Crystal; Symmetry; Case; Theory; Remark; Result; measured
Ba3HfTi2O9; Pmm2; K substituting for Ba (site 1 of 2), 1 in 6; r2SCAN+rVV10; -; energy of substitution 4.73 eV; -
SnPbSeTe (11-20) surface; R3m, No. 160; 4.4 Å thick film; DFT-PBEsol; -; CBM depth below vacuum 3.60 eV; -
GaAlSbAs; I212121; -; GW (G0W0@PBEsol); -; calculated electronic band gap 1.23 eV; -
Ca4GeN4; P21/c; Al substituting for Ge, 1 in 4; hybrid DFT (HSE06); -; "calculated largest gap near EF 1.698 eV; calculated gap between the highest occupied and lowest unoccupied levels 0.438 eV; total magnetization of the cell 1 Bohr magnetons; maximum spin magnetic moment on a single atom 0.310 Bohr magnetons"; -
In4AlN2Sb3; R3m; -; DFT-PBE; -; volume 26.3 Å^3/atom; -
GaAlP2; R3m; (11-20) surface, 7.8 Å film; HSE06@PBE; -; CBM depth below vacuum 3.96 eV; -
SnGeSiN4; Pm, No. 6; Va_{Sn}⁰ (site 1 of 2), 28-atom supercell; DFT-PBE; -; "total magnetization of the cell 4 Bohr magnetons; maximum spin magnetic moment on a single atom 0.684 Bohr magnetons"; -
MnP-type PtGe (100) surface; -; 11.5 Å thick film; DFT-PBEsol; -; surface energy σ 1.55 J/m2; -
Cd5Se2Te3 (100) surface; I-4m2, No. 119; 9.0 Å thick film; DFT-PBEsol; -; CBM depth below vacuum 4.11 eV; -
InAlN2; P3m1; -; DFT-PBE; -; calculated direct band gap 1.033 eV; Al0.5In0.5N (alloy, wurtzite, P63mc): optical gap = 2.56 eV (film, sputtered on sapphire, degenerate n-type 10^20-10^21 cm-3, Burstein-Moss shifted)
SnSc2O5; -; slab model of the (001) surface, slab thickness of about 10 Å, indexed in the ordered cell, O atoms nearest the surface replaced with Se; hybrid DFT (HSE06); -; calculated direct band gap 0.763 eV; -
SiGe7; R3; -; GFN1-xTB (tight binding); -; volume 22.2 Å^3/atom; -
rhombohedral CrBr3; -; freestanding sheet, 2 layers thick; DFT (LDA); -; CBM depth below vacuum 5.03 eV; -
CuAu-ordered InGaP2; P-4m2; Mg substituting for In, 1 in 8; MACE-MPA-0 (machine-learned potential); -; energy of substitution -0.69 eV; -
Zn6La2Ge3; P-62m, No. 189; -; DFT (LDA); -; near-Fermi-level density of states (DOS, window half-width ≈ 0.4 eV) 0.197 states/eV per atom; -
Ag2Na3F5; Immm, No. 71; O_{F} (site 1 of 3), with 20% oxygen; SCAN; doubtful; "total magnetization of the cell 0.429 Bohr magnetons; maximum spin magnetic moment on a single atom 0.270 Bohr magnetons"; -
AlGa3As4; Cm; -; PBEsol+D3; -; calculated electronic band gap 0.72 eV; Ga0.75Al0.25As (alloy, F-43m): band gap = 1.81 eV (film, 300 K, direct, reflectivity)
Fe3Sn; -; (0001) film, about 8 Å thick, with Ga for the outermost Sn; DFT (r2SCAN); -; work function φ 4.68 eV; -
Bi2Sb2SeTe5; C2/m; sheet, 1 layer; HSE06@PBE; -; ionisation energy 5.28 eV; -
RuCoGaAl; P4mm; (110) surface, 8.4 Å film; RPBE; -; near-Fermi-level density of states (DOS, window half-width ≈ 0.2 eV) 1.005 states/eV per atom; -
B1 SrS; -; -; PET-OMat-S+D3(BJ) (machine-learned potential); -; volume 26.9 Å^3/atom; volume = 27.14 Å³/atom (diffraction)
Bi6Te5SSe3; -; freestanding sheet; DFT-PBE; -; E_f -0.27 eV per atom; -
Al2Ga3AsSb4 (100) surface; Imm2, No. 44; 8.6 Å thick film; DFT (r2SCAN); -; ionisation energy 4.92 eV; -
PbSe; Cmcm; sheet, 4 layers; HSE06@PBE; -; ionisation energy 4.76 eV; -